DFT results

1. PtPd2Ni4(11-20) surface (R3m), thickness t = 6.6 Å: r²SCAN work function 4.53 eV
2. alpha-gallium oxide: LDA volume 9.6 Å³/atom; vs lab value: Ga2O3 (C2/m): volume = 10.44 Å³/atom (273 K, diffraction)
3. Rh3Cu (P-6m2): r2SCAN+SOC density of states within about 0.2 eV of the Fermi level 1.417 states/eV per atom, mean Fermi velocity 3.205 10⁵ m/s
4. CsGaH4 (Pnma): vdW-DF-cx (remark: doubtful: it includes the strain energy of another functional's geometry) formation energy -0.33 eV/atom